Q: What does an optimally tuned hybrid with spin-orbit coupling give for Te2O5 (P21)?
A: The computed E_gap is 3.80 eV.

Q: What does DD-RSH-CAM with spin-orbit coupling give for orthorhombic CaY2BeO5 (Pna2_1)?
A: The computed E_gap is 7.07 eV.

Q: What does HSE06 give for trigonal RbPSe3 (P3_121)?
A: The computed E_gap is 1.92 eV.

Task: estimate the HSE06 result for cubic SrAg3O4 (Pm-3n).
Answer: computed E_gap 0.00 eV

Task: estimate the r²SCAN result for cubic BaSrZrNbO6 (F-43m).
Answer: computed E_gap 0.00 eV

Task: estimate the evGW0 result for ZnBeO2 (Pna21).
Answer: computed E_gap 6.05 eV

Task: estimate the HSE06 result for tetragonal Cu2CdSiSe4 (I-42m).
Answer: computed E_gap 1.52 eV

Q: What does HSE06 give for orthorhombic BaCu2Te2 (Pnma)?
A: The computed E_gap is 1.23 eV.

Task: estimate the HSEsol result for orthorhombic CsEr2Cu3Se5 (Cmcm) (remark: 4f levels left out).
Answer: computed E_gap 2.02 eV

Task: estimate the an optimally tuned hybrid with spin-orbit coupling result for tetragonal BaZrN2 (P4/nmm).
Answer: computed E_gap 1.97 eV
As measured, it has a band gap of 1.97 eV (polycrystal, optical absorption edge).

Task: estimate the G0W0 with spin-orbit coupling result for YTa3O9 (P21/m).
Answer: computed E_gap 5.21 eV

Q: What does HSE06 give for rhombohedral LuAl(BO3)2 (R-3)?
A: The computed E_gap is 7.78 eV.